Q: What does HSE06 give for Ca2CO4 [Pnma, #62] (on the lattice of Ca2SiO4)?
A: The calculated direct band gap is 5.066 eV.

Q: What does HSE06 give for Cs2NaInBr6 [Fm-3m, #225]?
A: The calculated direct band gap is 3.112 eV.

In the lab, Li3PO4 (γ, Pnma) shows a band gap of 8.0 eV (single crystal).
Q: What does HSE06 give for Li3PO4 [I-42m]?
A: The calculated direct band gap is 8.589 eV.

Task: estimate the r2SCAN result for LiScPtSi [F-43m, #216] (-2% biaxial strain in the (001) plane).
Answer: calculated direct band gap 1.741 eV

As measured, Al0.5In0.5N (alloy, wurtzite, P63mc) has an optical gap of 2.56 eV (film, sputtered on sapphire, degenerate n-type 10^20-10^21 cm-3, Burstein-Moss shifted).
Task: estimate the r2SCAN result for AlInN2 [P-4m2] (+2% uniaxial strain along [100]).
Answer: calculated direct band gap 1.462 eV

Task: estimate the LDA result for Mg2SeTe [P3m1].
Answer: calculated direct band gap 1.714 eV

Task: estimate the HSE06 result for Ag2ZnSnSTe3 [Cm].
Answer: calculated direct band gap 0.455 eV

Q: What does PBEsol give for CaMg3Se4 [Cm] (-3.6% uniaxial strain along [010])?
A: The calculated direct band gap is 2.477 eV.

Task: estimate the r2SCAN+D3(BJ)-ATM+SOC result for In5P4Sb [Imm2] (-3.6% biaxial strain in the (100) plane).
Answer: calculated direct band gap 0.709 eV

Q: What does PBEsol give for NaGaO2 [I-42d, #122] (-3% biaxial strain in the (100) plane, other dimensions held)?
A: The calculated direct band gap is 2.917 eV.

Task: estimate the TASK result for Mg3ZnO4 [R-3m, #166] (+1.6% uniaxial strain along [1-100]).
Answer: calculated direct band gap 5.192 eV

Task: estimate the r2SCAN result for SiGe [Pmma, #51] (at 1 GPa).
Answer: calculated direct band gap 0.778 eV

Task: estimate the evGW0@r2SCAN result for MgPbSn2Te4 [P2/m, #10].
Answer: calculated direct band gap 0.579 eV

As measured, CdZnSe2 (alloy, F-43m) has a band gap of 2.1 eV (experimental value quoted from Adachi's 2009 compilation).
Task: estimate the M06 result for CdZnSe2 [I-42d].
Answer: calculated direct band gap 2.382 eV

Task: estimate the HSE06 result for Na2PtSe2 [Cmc2_1, #36] (+2.4% uniaxial strain along [010]).
Answer: calculated direct band gap 2.459 eV, strain energy 1.157 meV/atom and uniaxial stress (tension positive) 0.660 GPa

Q: What does PBEsol give for MgScNO [P4/mmm] (-1.2% uniaxial strain along [001])?
A: The calculated direct band gap is 0.801 eV.

Q: What does GLLB-SC give for rock-salt MgS?
A: The calculated direct band gap is 6.288 eV.

Q: What does HSE06 give for K2Ca2SbAs [P4mm, #99]?
A: The calculated direct band gap is 2.244 eV.

Task: estimate the DD-RSH-CAM result for K2GeSeTe [P2_1/m, #11].
Answer: calculated direct band gap 2.162 eV

Q: What does GW (G0W0 from HSE06) give for Ag2Sc2S3Se [C2]?
A: The calculated direct band gap is 3.584 eV.

Q: What does HSE06 give for BaSr2S3 [P-3m1, #164]?
A: The calculated direct band gap is 3.663 eV.

Q: What does PBEsol+D3(BJ) give for MgBeZnSe3 [P3m1, #156] (+1.2% shear strain between [1-100] and [0001])?
A: The calculated direct band gap is 1.976 eV.

Q: What does r2SCAN give for Na2MgSiSe4 [I-42m, #121] (on the lattice of Na2CdSiSe4)?
A: The calculated direct band gap is 2.786 eV.

Task: estimate the r2SCAN+rVV10+SOC result for K2Ta2SeS3 [P3m1, #156].
Answer: calculated direct band gap 1.074 eV

Task: estimate the HISS+SOC result for In2Ga2P3Sb [Cmm2, #35].
Answer: calculated direct band gap 0.937 eV

Q: What does DD-RSH-CAM give for Hf2ZrTiO8 [Cmm2]?
A: The calculated direct band gap is 5.615 eV.

Task: estimate the TASK result for half-Heusler TiPdGe (-0.75% biaxial strain in the (110) plane).
Answer: calculated direct band gap 1.638 eV

Q: What does MS2 give for HgZnSe2 [I-42d, #122] (on the lattice of CdZnSe2)?
A: The calculated direct band gap is 0.369 eV.

Measurements on BN (hexagonal (h-BN), P63/mmc) find a smallest direct gap of 6.45 eV (film, doped, 300 K, photocurrent excitation spectroscopy).
Task: estimate the QSGW result for h-BN [P6_3/mmc, #194] (remark: doubtful: the step to a band edge, which was taken from another method's bands, may not hold here).
Answer: calculated direct band gap 7.355 eV

Q: What does HSE06 give for PbGe2SeTe2 [P3m1]?
A: The calculated direct band gap is 1.038 eV.

Q: What does LC-ωPBE give for Sr2ScNbO6 [R-3, #148] (on the lattice of Sr2ScBiO6)?
A: The calculated direct band gap is 10.05 eV.

Measurements on unstrained CuInSe2 (chalcopyrite, I-42d) find a band gap of 1.02 eV (300 K).
Q: What does HSE06 give for chalcopyrite CuInSe2 [I-42d] (+2.4% biaxial strain in the (110) plane, other dimensions held)?
A: The calculated direct band gap is 0.718 eV, the strain energy is 11.49 meV/atom and the average in-plane normal stress (+ tensile, − compressive) is 2.978 GPa.